{"compound": "orthorhombic Y6Fe2Al", "space_group": "Immm", "method": "r2SCAN", "mean Bader charge (Y) [e]": 1.04, "mean Bader charge (Fe) [e]": -1.93, "mean Bader charge (Al) [e]": -2.41}
{"compound": "Ag3In3Ga8", "space_group": "Immm", "method": "r2SCAN", "nearest neighbours (Ga–Ga) [Å]": 2.56, "nearest neighbours (Ag–Ga) [Å]": 2.75, "nearest neighbours (Ag–In) [Å]": 3.09, "nearest neighbours (In–Ga) [Å]": 3.13}
{"compound": "CeCuGe", "space_group": "P63/mmc", "method": "r2SCAN", "volume [Å³/atom]": 21.2, "lab value": "volume 20.97 Å³/atom (diffraction)"}
{"compound": "Y2RuB10", "space_group": "Pbam", "method": "r2SCAN", "mean interband ε2 from 800 to 2500 nm": 9.4}
{"compound": "orthorhombic CeTc4P2", "space_group": "Cmmm", "method": "r2SCAN", "resistivity times mean free path along worst axis [×10⁻¹⁶ Ω m²]": 50.8}
{"compound": "C8H9BO5", "space_group": "P-1", "method": "r2SCAN+rVV10", "distance to the next valence band [eV]": 0.02}
{"compound": "monoclinic Mg2Pd3Ga2", "space_group": "C2/m", "method": "r2SCAN", "bulk modulus [GPa]": 104}
{"compound": "monoclinic Mn5VCl12", "space_group": "C2/m", "method": "r2SCAN+U+rVV10", "mean Bader charge (Mn) [e]": 1.45, "mean Bader charge (V) [e]": 1.45, "mean Bader charge (Cl) [e]": -0.72}
{"compound": "BiCrSe3", "space_group": "P21/m", "method": "r2SCAN+rVV10", "elastic constant (C44) [GPa]": 8.3, "elastic constant (C55) [GPa]": 11.6, "elastic constant (C66) [GPa]": 31.9, "elastic constant (C15) [GPa]": -0.2, "elastic constant (C25) [GPa]": -0.9, "elastic constant (C35) [GPa]": -0.1}
{"compound": "Rb2GdTbTe4", "space_group": "P-3m1", "method": "r2SCAN+rVV10 shifted to the HSE06 gap", "refractive index at 589 nm (across c)": 2.91, "refractive index at 589 nm (along c)": 2.63}
{"compound": "triclinic C5H6N2O2S", "space_group": "P-1", "method": "r2SCAN+rVV10", "mean Bader charge (C) [e]": 0.76, "mean Bader charge (H) [e]": 0.18, "mean Bader charge (O) [e]": -1.22, "mean Bader charge (N) [e]": -1.30, "mean Bader charge (S) [e]": 0.16}
{"compound": "Na2GdIO6", "space_group": "P21/c", "method": "r2SCAN", "formation energy [eV/atom]": -1.80}
{"compound": "PbFCl-type barium fluoride chloride", "method": "r2SCAN", "bulk over shear modulus": 2.25, "longitudinal sound speed [km/s]": 4.05, "transverse sound speed [km/s]": 2.14, "mean sound speed [km/s]": 2.39, "Debye temperature [K]": 249, "minimum lattice thermal conductivity [W/(m K)]": 0.57}
{"compound": "monoclinic C12H14Cl2N4Pd2", "space_group": "P21/c", "method": "r2SCAN+rVV10", "energy above hull [meV/atom]": 231, "cohesive energy [eV/atom]": 4.69, "density [g/cm³]": 2.41}
{"compound": "cubic TaNbMnFe", "space_group": "F-43m", "method": "r2SCAN", "mean Bader basin volume (Ta) [Å³]": 15.0, "mean Bader basin volume (Nb) [Å³]": 14.0, "mean Bader basin volume (Mn) [Å³]": 14.2, "mean Bader basin volume (Fe) [Å³]": 13.9}
{"compound": "monoclinic AuAsOS", "space_group": "P21", "method": "r2SCAN", "energy above hull [meV/atom]": 65, "cohesive energy [eV/atom]": 3.57, "density [g/cm³]": 5.78, "formation energy with spin-orbit coupling [eV/atom]": -0.536}